crystal  symmetry  case  method  remark  result  measured
paramontroseite vanadium dioxide  -  +2.4% biaxial strain parallel to (010), zero out-of-plane strain  DFT (PBEsol)  -  minimum optical phonon frequency ω_min at the Γ point (imaginary modes negative) 58.55 cm-1  -
KTlO2  R-3m  -  SevenNet-l3i5 (machine-learned potential)  without LO-TO splitting  highest Γ-point phonon frequency 391 cm-1  -
CsNa2CuO2  I4/mmm  -  GAM  -  minimum optical phonon frequency ω_min at the Γ point (imaginary modes negative) 71.48 cm-1  -
Al3P2As  Imm2  -  PET-OMAD-S (machine-learned potential)  -  enthalpy of formation -0.52 eV/atom  -
Fe6ZnGe  P4/mmm  -  DFT (PBEsol)  without LO-TO splitting  highest Γ-point phonon frequency 305 cm-1  -
Ba5V4O15  P-3m1  at the lattice parameters of Ba5Nb4O15  N12-SX  -  calculated minimum direct band gap 2.598 eV  -
Ta2Nb2AsP3  Cm  -  DFT (PBEsol)  -  Hill shear modulus 115.8 GPa; E_Hill 291.9 GPa; highest Γ-point phonon frequency of the simulation cell 405.6 cm-1; ΔH_mix relative to Nb4AsP3 (Cm) and Ta4AsP3 (Cm) -0.765 meV atom⁻¹; νH 0.261; polycrystalline longitudinal elastic wave velocity vl 6.186 km/s  -
KNbS2  P6_3/mmc  -  r2SCAN meta-GGA  -  enthalpy of formation -1.40 eV/atom  -
ordered Ga0.2Al0.8P  I-4m2  -  DFT (PBEsol)  -  average volume per atom 20.4 Å³/atom  -
rhombohedral cadmium metastannate  -  -  HISS  -  calculated band gap 3.81 eV  band gap = 3.07 eV (ilmenite)
Sc2InN3  I4/mmm  ε_biax = +0.75% in the (001) plane  evGW0@PBEsol  -  calculated minimum direct band gap 1.765 eV  -
Ta2W2Nb  C2/m  -  r2SCAN meta-GGA  -  electronic density of states near the Fermi level (within about 0.2 eV) 0.873 states/eV per atom  -
BaAu5  F-43m  -  r2SCAN meta-GGA  -  average volume per atom 21.6 Å³/atom  BaAu5 (P6/mmm): volume = 21.23 Å³/atom (diffraction)
LaLuCu2O2Te2  P4mm  at the lattice parameters of LaLuCu2O2Se2  DFT (PBEsol)  -  minimum optical phonon frequency ω_min at the Γ point (imaginary modes negative) 61.45 cm-1  -
BeGeN2  I-42d  -  PBEsol on HSE06 bands + spin-orbit coupling  -  directionally averaged electron mobility at 300 K 611.0 cm²/Vs; basal-plane electron mobility at 300 K 560.3 cm²/Vs; electron mobility μe in the c direction at 300 K 712.5 cm²/Vs; one-third of the trace of the hole mobility tensor at 300 K 120.0 cm²/Vs; basal-plane hole mobility at 300 K 127.7 cm²/Vs  -
Ba2ZnTe2F2  P-4m2  +2.25% shear, axes [001] and [100]  SevenNet-0 (machine-learned potential)  -  strain energy 0.867 meV atom⁻¹; shearing stress 0.450 GPa  -
RuCuZn2  P4/mmm  -  DFT-LDA  without LO-TO splitting  highest Γ-point phonon frequency 286 cm-1  -
cesium hexafluorohafnate (Cs2HfF6)  Fm-3m  -  DFT-LDA  -  electron band mass 0.50 m0  -
Co2PtNiAlSi  I2_12_12_1  ε_biax = -0.5% in the (100) plane  optB88-vdW  -  calculated band gap 0.00 eV  -
RuCoGa2  P4/mmm  at the lattice parameters of RuPtGa2  r2SCAN+rVV10  -  electronic density of states near the Fermi level (within about 0.2 eV) 0.445 states/eV per atom; average electron speed at the Fermi level 4.497 10⁵ m/s; spin polarization near EF -45.14 %; max. atomic spin moment ms 1.091 μB  -
PtNi4  I4/m  -  r2SCAN meta-GGA  -  average volume per atom 11.6 Å³/atom  -
ordered Ta0.75Nb0.25As  C2  -  PET-OMat-S (machine-learned potential)  -  compression modulus 172 GPa  -
ordered Sn0.5Ge0.5  P3m1  at 1.5 GPa  r2SCAN-L  -  average volume per atom 28.4 Å³/atom  -
BaRhAsO6  P312  -  optPBE-vdW  -  minimum optical phonon frequency ω_min at the Γ point (imaginary modes negative) 90.67 cm-1  -
MgZr2Ta  Cmmm  -  DFT (PBEsol)  -  average volume per atom 20.8 Å³/atom  -
MgSc2Zr  P4/mmm  -  PET-MAD-S 1.6 (machine-learned potential)  -  compression modulus 52 GPa  -
Ge2Si7C  R3m  -  DFT (PBEsol)  -  average volume per atom 18.5 Å³/atom  -
MoNi5  Cmmm  at 4 GPa  r2SCAN meta-GGA  -  average volume per atom 11.0 Å³/atom  -
Sr2RuGaN  P4/mmm  -  r2SCAN+SOC  -  electronic density of states near the Fermi level (within about 0.2 eV) 0.411 states/eV per atom  -
MgBe2ZnS4  P-42m  ε_biax = +1% in the (001) plane  DFT (PBEsol)  -  minimum optical phonon frequency ω_min at the Γ point (imaginary modes negative) 111.1 cm-1  -
wurtzite beryllium selenide  -  -  DD-r2SCANH  -  calculated band gap 4.63 eV  BeSe (F-43m): band gap = 4.0 eV
SrAgZnGa  R3m  on the lattice of SrPdZnGa  r2SCAN meta-GGA  -  intrinsic resistivity at 300 K 26.3 μΩ·cm  -